Computed values

With rev-vdW-DF2, we obtain for hexagonal WMoS2Se2 (P-6m2) a volume of 19.5 Å³ per atom. Calculations on tetragonal Ca2SnTiO6 (P4/mmm) with GGA-PBE yield a volume of 12.6 Å³ per atom. With PBE+U, we obtain for orthorhombic K3VB2O6 (Pnnm) a lattice constant a of 6.628 Å, a lattice constant b of 9.099 Å and a lattice constant c of 5.312 Å. With GGA-PBEsol, we obtain for trigonal Ni2OTe (P3m1) a volume of 14.8 Å³ per atom. With PBE+D3(BJ), we obtain for trigonal Hf2ZrSSe5 (P3m1) (remark: without LO-TO splitting) a top optical phonon of 314 cm⁻¹. With MACE-MPA-0 (machine-learned potential), we obtain for In2GaAlO6 (P-6m2) (-2.25% biaxial strain in the (0001) plane) a volume of 11.3 Å³ per atom. With PET-MAD-S 1.6 (machine-learned potential), we obtain for Mg2PCl (P3m1) a bulk modulus of 54 GPa. With revPBE+D3(BJ), we obtain for tetragonal AgO4I (I-42m) a volume of 16.6 Å³ per atom. In the lab, AgO4I (I41/a) shows a volume of 14.51 Å³/atom (diffraction). With GGA-PBE, we obtain for rhombohedral YIn3O6 (R3) a volume of 13.6 Å³ per atom. With LAK, we obtain for tetragonal ordered CdS0.5Se0.5 (P-4m2) an energy of formation of -0.88 eV per atom. Calculations on CsCl-type RuTi with GGA-PBE yield a volume of 14.6 Å³ per atom. Measurements on it find a volume of 14.42 Å³/atom (diffraction). With LDA, we obtain for hexagonal TiGeC2 (P63mc) ((0001) biaxial strain, ε = -0.8%) a volume of 12.0 Å³ per atom. Calculations on monoclinic ordered Si0.375Ge0.625 (Cm) ((001) biaxial strain, ε = +1.5%) with r²SCAN yield an energy relative to the unstrained cell of 4.964 meV/atom and a mean in-plane stress, positive in tension of 2.512 GPa. With GGA-PBE, we obtain for monoclinic TaVO5 (Pm) a computed smallest direct gap of 1.400 eV. Calculations on trigonal ordered Ge0.875Si0.125C (P3m1) ((0001) biaxial strain, ε = +1.6%) with LDA yield a density of states within about 0.4 eV of the Fermi level of 0.172 states/eV per atom. With GGA-PBEsol, we obtain for wurtzite CuCl (P63mc) (+3% biaxial strain in the (0001) plane) (remark: without LO-TO splitting) a top optical phonon of 257 cm⁻¹. In experiments on unstrained CuCl (F-43m), the highest zone-centre phonon is 166 cm⁻¹ (4.2 K, inelastic neutron scattering). Calculations on Ni4GeSi3 (Pm) (+3% biaxial strain in the (001) plane) with GGA-PBE yield a longest distance from Ni to its first shell of neighbours of 2.910 Å and a strain normal to the (001) plane of -2.926 %. With GW (G₀W₀@PBE), we obtain for monoclinic In2GaAlN4 (Cm) a computed band gap of 1.43 eV. Calculations on monoclinic ordered In0.25Al0.75N (Cm) (lattice parameters set to GaAl3N4 values) with r²SCAN yield a mean electron mass of 0.29 electron masses. Calculations on SrBaF4 (P4/mmm) with GGA-PBEsol yield a volume of 17.7 Å³ per atom. With GGA-PBEsol, we obtain for rhombohedral Sn6C5Ge (R3) (remark: doubtful: the gap is so narrow that the bands may be crossed or inverted) a computed band gap of 0.14 eV. With GGA-PBEsol, we obtain for orthorhombic Ti2TaVS8 (Cmm2) ((100) biaxial strain, ε = +0.5%) a longest distance from V to its first shell of neighbours of 2.440 Å and a strain normal to the (100) plane of -0.156 %. With CHGNet 0.3.0+D3(BJ) (machine-learned potential), we obtain for rhombohedral LaBiAl2O6 (R32) a volume of 10.9 Å³ per atom. Calculations on CuPt-ordered In0.5Al0.5P with HSE06@PBE yield a computed smallest direct gap of 2.394 eV. As measured, In0.5Al0.5P (alloy, F-43m) has a smallest direct gap of 2.61 eV (film, 6e+17 carriers per cm³, p-type cladding layer in laser structure, photoreflectance). Calculations on tetragonal MnCoPd6 (P4/mmm) with revTPSS yield a net moment of 0.96 μB per atom. With GGA-PBE, we obtain for orthorhombic GeSi2O6 (C222) (under an applied pressure of 12 GPa) a mean electron mass of 0.57 electron masses. With LDA, we obtain for orthorhombic LiSi2N3 (Cmc21) (shear strain of +2.25% between the [100] and [001] directions) an energy relative to the unstrained cell of 1.591 meV/atom and a shear stress of 2.378 GPa. Calculations on tetragonal SrIn2Si2 (P4mm) with GGA-PBE (remark: doubtful) yield a density of states within about 0.2 eV of the Fermi level of 0.151 states/eV per atom. With r²SCAN, we obtain for Ag3CuAl8 (C222) (-1.6% biaxial strain in the (001) plane) (remark: doubtful) a density of states within about 0.4 eV of the Fermi level of 0.281 states/eV per atom and an energy relative to the unstrained cell of 4.884 meV/atom. With GGA-PBE, we obtain for hexagonal SiO2 (P6222) a lattice constant a of 5.131 Å, a lattice constant c of 5.613 Å, a density of 2.339 g/cm³, a mean distance to the nearest neighbour of 1.632 Å, a shortest distance from O to its first shell of neighbours of 1.632 Å and a longest distance from O to its first shell of neighbours of 1.632 Å. In the lab, it shows a = 4.999, c = 5.459 Å (β-quartz) and a density of 2533 kg/m³ (β-quartz, high-temperature phase). With RPBE, we obtain for tetragonal ordered Sc0.5Al0.5N (I41/amd) (remark: doubtful: it includes the strain energy of another functional's geometry) an energy of formation of -1.25 eV per atom. With PET-MAD-S 1.6 (machine-learned potential), we obtain for tetragonal ordered Ga0.5In0.5N (P4/nmm) a volume of 11.1 Å³ per atom.